Computed values

Task: estimate the LDA result for cubic PtTe<sub>2</sub> in #227.
Answer: mean atomic volume 27.6 Å³ per atom
Experimentally, PtTe2 (P-3m1) has a volume of 24.43 Å³/atom (diffraction).

Task: estimate the PBE result for monoclinic HfO2 in P21/c.
Answer: calculated minimum direct energy gap 4.186 eV
Experiment gives it a smallest direct gap of 5.61 eV (monoclinic, powder, 300 K, diffuse reflectance).